DFT results

crystal & symmetry & case & theory & computed E_gap [eV] & expt. \\
\hline
Ac2Lu2Te5S & Cm & -1.6% (010) biaxial strain & GGA-PBEsol & 0.0 & - \\
Cu3Au-type VPt3 & - & - & HISS & 0.0 & - \\
LaZnAl & Imma & - & r²SCAN & 0.0 & - \\
Au3In & P4/mmm & - & r2SCAN+SOC & 0.0 & - \\
GeMo3C3Sn & Amm2 & - & SCAN & 0.0 & - \\
GaIn4As5 & Cm & - & HISS & 0.9 & In0.8Ga0.2As (alloy, zinc blende, F-43m): band gap = 0.56 eV (film, 77 K, photoluminescence) \\
Hf3TaIn8 & I4/mmm & - & HSE03 & 0.0 & - \\
Ag4SrP2 & R-3m & - & MS-B86bl & 0.0 & - \\